First-principles data

crystal & symmetry & case & theory & remark & result & experimental value \\
\hline
AuCu$_4$Sb & F$\bar{4}$3m & - & HSE06 hybrid DFT & - & lowest optical phonon at the zone centre (negative if imaginary) 20.70 cm⁻¹ & - \\
ZrCl$_4$ & I$\bar{4}$2m & - & HSE06+D3 & - & calculated band gap 5.82 eV & - \\
RbSrCaO$_6$I & R3 & - & PBEsol+D3(BJ) & doubtful: it includes the strain energy of another functional's geometry & formation energy -1.98 eV per atom & - \\
Hg$_2$Zn$_2$Se$_3$Te & Cm & (001)-plane biaxial strain: -1.2% & HSE06 hybrid DFT & - & calculated band gap 0.72 eV & - \\
TiV$_2$RuN$_2$ & Imm2 & - & DFT (PBEsol) & - & formation energy -0.88 eV per atom & - \\
NaInH$_4$ & Cmcm & - & r2SCAN+D3(BJ)-ATM & - & mean electronic relative permittivity 3.048; long-wavelength refractive index (mean over directions) 1.746 & - \\
Fe$_2$Co$_3$Si & P$\bar{3}$m1 & - & PBEsol+DMFT & - & largest lasting moment of a d shell in the paramagnet 2.521 μB; largest instantaneous moment of a d shell 2.739 μB & - \\
CdHgZn$_2$Te$_3$Se & Cm & - & HSE06 hybrid DFT & - & mean distance from Se to its 4 nearest neighbours 2.617 Å; mean distance from Te to its 4 nearest neighbours 2.741 Å & - \\
PtNiCuAl$_2$ & Cm & - & DFT (PBEsol) & - & density of states within about 0.4 eV of the Fermi level 0.453 states/eV per atom & - \\
Ga2O3 & P63/mmc & - & r2SCAN meta-GGA & - & lowest optical phonon at the zone centre (negative if imaginary) 94.77 cm⁻¹; mean lattice thermal conductivity at 300 K 6.402 W/(m K); lattice thermal conductivity across the c axis at 300 K 6.270 W/(m K); lattice thermal conductivity along the c axis at 300 K 6.667 W/(m K); mean lattice thermal conductivity at 300 K with a single isotope of each element 6.430 W/(m K) & Ga2O3 (β, C2/m): thermal conductivity 21 W/(m K) \\
IrCu$_2$ & P$\bar{3}$m1 & - & HSE06 hybrid DFT & - & volume 12.8 Å³ per atom & - \\
GaAs & P4$_2$/mnm & - & GW (G₀W₀@HSE06) & - & calculated smallest direct gap 1.695 eV & GaAs (ZnS type, F-43m): band gap 1.35 eV (298 K) \\
L10 MnPd & - & - & HISS & - & calculated band gap 0.00 eV & - \\
CdAlAsS & R3m & - & DFT-LDA & - & volume 22.8 Å³ per atom & - \\
CdZnPb$_2$As$_4$ & I$\bar{4}$ & - & PET-OMat-S (machine-learned potential) & - & bulk modulus 44 GPa & - \\
CuAlS$_2$ & P6$_3$/mmc & - & PBEsol+D3(BJ) & - & static dielectric constant 9.9 & CuAlS2 (I-42d): static permittivity 7.78 (average over crystal directions) \\
P2Te3 & C2/m & - & rVV10 & - & bulk modulus 28 GPa & - \\
Sc$_2$Au$_2$CuAg & I4/mmm & - & HSE06 hybrid DFT & - & density of states within about 0.4 eV of the Fermi level 0.287 states/eV per atom; highest zone-centre vibration of the computed cell 246.3 cm⁻¹ & - \\
TiAu$_5$ & Cmmm & pressurized to 20 GPa & DFT (PBEsol) & - & net magnetic moment 0.10 μB per atom & - \\
FrRb2I2Br & Cm & - & HLE16 & - & mean electronic relative permittivity 2.194; long-wavelength refractive index (mean over directions) 1.481 & - \\
zinc-blende InSb & - & - & HSE06 hybrid DFT & - & calculated band gap 0.26 eV & band gap 0.16 eV \\
YCrF6 & Fm-3m & on the lattice of YTiF6 & DFT (PBEsol) & - & lowest optical phonon at the zone centre (negative if imaginary) 74.32 cm⁻¹ & - \\
SBr & Aea2 & pressurized to 4 GPa & HSE06+BSE & - & binding energy of the lowest direct exciton 0.548 eV; energy of the lowest bright exciton 2.536 eV & - \\
BaLa$_2$ZnO$_5$ & I4/mcm & - & SevenNet-l3i5 (machine-learned potential) & - & volume 15.7 Å³ per atom & volume 15.38 Å³/atom (diffraction) \\
H$_2$HgF$_4$ & C2/m & pressurized to 3 GPa & rVV10 & - & volume 10.9 Å³ per atom & - \\
Sc2P & P4/nmm & on the lattice of Sc2As & r2SCAN meta-GGA & - & mean distance to the nearest neighbour 2.776 Å; mean distance from the P site to its 9 nearest neighbours 2.861 Å & - \\
MoP & P-6m2 & +0.75% shear strain between [11-20] and [1-100] & MACE-MPA-0 (machine-learned potential) & - & energy relative to the unstrained cell 0.343 meV/atom; shear stress 1.029 GPa & - \\
SrZrRh$_2$ & P4/mmm & - & r2SCAN meta-GGA & without LO-TO splitting & highest zone-center phonon frequency 206 cm⁻¹ & - \\
BaPdO3 & C2/m & - & WC & - & volume 14.6 Å³ per atom & - \\
Rb$_2$PdSe$_2$ & Immm & - & evGW0@r2SCAN & - & calculated smallest direct gap 3.063 eV & - \\
CuNi$_2$InSb & P3m1 & - & DFT-LDA & - & formation energy -0.16 eV per atom & - \\
SbTlF$_6$ & R$\bar{3}$ & - & DFT (PBEsol) & - & static dielectric constant 5.2 & - \\